Calculated properties

| formula | space group | system | theory | theoretical electronic band gap [eV] | measured |
|---|---|---|---|---|---|
| beta-BaHfP2O8 | - | (0001) in-plane biaxial strain of +0.75% | DFT-HSE06 | 6.12 | - |
| Ga4SnSb2Se | I-42m | - | TASK | 0.60 | - |
| Cs2SeSO5 | P1 | - | evGW0@r2SCAN | 7.07 | - |
| Mg2Cd2HgSe5 | Imm2 | - | HISS | 2.26 | - |
| La3O4I | P4/mmm | on the lattice of La3O4At | DFT-HSE06 | 4.11 | - |
| Au2SnS2Se | Cmc2_1 | - | HSE03 | 2.03 | - |
| Sr | Im-3m | - | DFT-PBEsol | 0.00 | Sr (Fm-3m): band gap 0 eV (a metal, no gap) |
| YAsO3 | R3m | - | DD-RSH-CAM+SOC | 7.07 | - |
| CsMgAgSe2 | Cmme | - | vdW-DF-cx | 2.22 | - |
| NbRhCu4 | F-43m | external pressure of 9 GPa | DFT (LDA) | 0.00 | - |
| WCu5 | R32 | same cell size and shape as WPt5 | DFT-r2SCAN | 0.00 | - |
| BaSrCa2O2Te2 | P3m1 | +3.6% biaxial strain in the (0001) plane, other dimensions held | DFT-PBEsol | 1.91 | - |